Crystal	Symmetry	Case	Functional	Remark	Result	lab value
Al3Co4Nb2	No. 164	-	HSE06 hybrid DFT	doubtful: it includes the strain energy of another functional's geometry	formation energy -0.4 eV/atom	-
Hf3Sn	Pm-3m	-	HSE06 hybrid DFT	-	density of states within about 0.2 eV of the Fermi level 0.526 states/eV per atom; mean Fermi velocity 3.863 10⁵ m/s	-
vacancy-ordered double perovskite rubidium hexachlorostannate	-	-	r2SCAN meta-GGA	-	bulk modulus 15 GPa	-
BiSO	No. 139	-	rSCAN	-	computed smallest direct gap 1.137 eV	-
ZnHg5S2Te4	No. 156	-1% uniaxial deformation along [1-100]	SOGGA	-	energy relative to the unstrained cell 0.323 meV/atom; uniaxial stress, positive in tension -0.371 GPa	-
tetragonal lanthanum vanadate	No. 141	+1% uniaxial deformation along [100]	HSE06 hybrid DFT	-	computed band gap 4.5 eV	unstrained LaVO4 (monoclinic monazite, P21/c): band gap = 3.5 eV (powder)
CuMo3V4	No. 123	-	DFT-LDA	-	density of states within about 0.2 eV of the Fermi level 1.038 states/eV per atom	-
ScAgTe2	No. 122	-	HSE06 hybrid DFT	-	formation energy -0.8 eV/atom	-
BiGaIn6	No. 123	-	BLYP	-	formation energy 0.0 eV/atom	-
RbInAsH	P63mc	-	DFT-LDA	-	elastic Debye temperature 242.0 K	-
zircon scandium vanadate	-	-	HSE06 hybrid DFT	-	volume 12 Å³/atom	volume = 11.79 Å³/atom (296 K, diffraction)
AlIn5P5Sb	No. 156	-	vdW-DF2	-	volume 29 Å³/atom	-